{"compound": "TaSe2", "system": "sheet", "method": "AM05", "formation energy [eV atom⁻¹]": -0.79}
{"compound": "SiTe2", "system": "sheet", "method": "DFT-PBE", "density of states within about 0.2 eV of the Fermi energy [states/eV per atom]": 0.440}
{"compound": "ordered W0.25Mo0.75O3", "space_group": "Pm", "system": "-0.5% biaxial strain in the (001) plane", "method": "rev-vdW-DF2", "atomic volume [Å^3/atom]": 12.7}
{"compound": "inverse Heusler Mn2CoAl", "space_group": "F-43m", "system": "+0.8% biaxial strain in the (001) plane", "method": "DFT-PBEsol", "remark": "doubtful", "largest single-site spin moment (m_max) [Bohr magnetons]": 2.450, "strain-induced change in total energy [meV/atom]": 1.236, "average in-plane stress (tensile positive) [GPa]": 2.285}
{"compound": "lithium fluoride", "space_group": "I4/mmm", "observed": "LiF (Fm-3m): optical gap 12.61 eV (at an unstated temperature)", "method": "vdW-DF", "calculated band-gap energy [eV]": 7.61}
{"compound": "YScO3", "space_group": "P63/mmc", "system": "at 9 GPa", "method": "DFT-PBE", "volume strain ε_V [%]": -5.816}
{"compound": "orthorhombic perovskite barium titanate", "observed": "volume 12.85 Å³/atom (diffraction)", "method": "DFT-PBEsol", "atomic volume [Å^3/atom]": 12.8}
{"compound": "Zr5C2N3", "space_group": "C2/m", "system": "+1.5% uniaxial strain along [100], other dimensions held", "method": "DFT-PBE", "density of states within about 0.2 eV of the Fermi energy [states/eV per atom]": 0.286}
{"compound": "Al4P2AsSb", "space_group": "Cm", "system": "+3% uniaxial strain along [010], other dimensions held", "method": "PBE+D3", "remark": "doubtful", "effective mass of electrons [m0]": 0.16}
{"compound": "TaTi2HfO8", "space_group": "Imm2", "method": "DFT-r2SCAN", "atomic volume [Å^3/atom]": 11.4}
{"compound": "AuB3Sb3", "space_group": "Pm", "method": "DFT-PBE", "atomic volume [Å^3/atom]": 22.5}
{"compound": "ordered Mg0.75Zn0.25O", "space_group": "Pmmm", "method": "DFT-PBE", "distance from zinc to the furthest atom in its first coordination sphere [angstrom]": 2.166}
{"compound": "Hf2BiKO6", "space_group": "Amm2", "system": "at 15 GPa", "method": "HSE06@PBE", "calculated E_g^dir [eV]": 5.673}
{"compound": "VWO4", "space_group": "Cmmm", "method": "MACE-MPA-0 (machine-learned potential)", "remark": "doubtful: it relaxed to a cell whose proportions differ from the given one's by over 8%", "frequency of the lowest Γ-point optical mode (negative values denote imaginary frequencies) [cm^-1]": 134.5}
{"compound": "magnesium chromite", "space_group": "I41/amd", "observed": "MgCr2O4 (picrochromite, Fd-3m): formation enthalpy -1783.6 kJ/mol (298.15 K)", "method": "DFT-PBE", "formation energy [eV atom⁻¹]": -2.25}
{"compound": "TaBaO3", "space_group": "Pm-3m", "method": "DFT-PBEsol", "atomic volume [Å^3/atom]": 13.6}
{"compound": "V3MoO8", "space_group": "C2/m", "method": "rev-vdW-DF2", "net magnetization [μB/atom]": 0.38}
{"compound": "Hf2SrBaO6", "space_group": "Fm-3m", "method": "SevenNet-l3i5 (machine-learned potential)", "atomic volume [Å^3/atom]": 14.5}
{"compound": "MoSeTe", "space_group": "P-6m2", "system": "P-6m2 order with 7% unlike pairs", "method": "PBE+D3(BJ)", "energy difference ΔE with respect to the P-6m2 arrangement having 0% dissimilar-atom pairs [meV/atom]": -0.922}
{"compound": "γ-magnesium hydride", "observed": "MgH2 (P42/mnm): volume 10.27 Å³/atom (diffraction)", "method": "WC", "atomic volume [Å^3/atom]": 9.9}
{"compound": "Ga5P2As2Sb", "space_group": "Cm", "system": "-1% biaxial strain in the (001) plane", "method": "DFT-PBEsol", "effective mass of electrons [m0]": 0.05}
{"compound": "V3TiO8", "space_group": "P2/m", "system": "-2.25% biaxial strain in the (001) plane", "method": "SCAN", "net magnetization [μB/atom]": 0.25}
{"compound": "In4P3N", "space_group": "P-43m", "method": "DFT (LDA)", "formation energy [eV atom⁻¹]": -0.12}
{"compound": "Ba2NF", "space_group": "P-3m1", "system": "+3% biaxial strain in the (0001) plane", "method": "DFT-PBE", "reciprocal of the direction-averaged inverse hole effective mass [m0]": 2.778, "strain-induced change in total energy [meV/atom]": 13.94, "average in-plane stress (tensile positive) [GPa]": 3.142}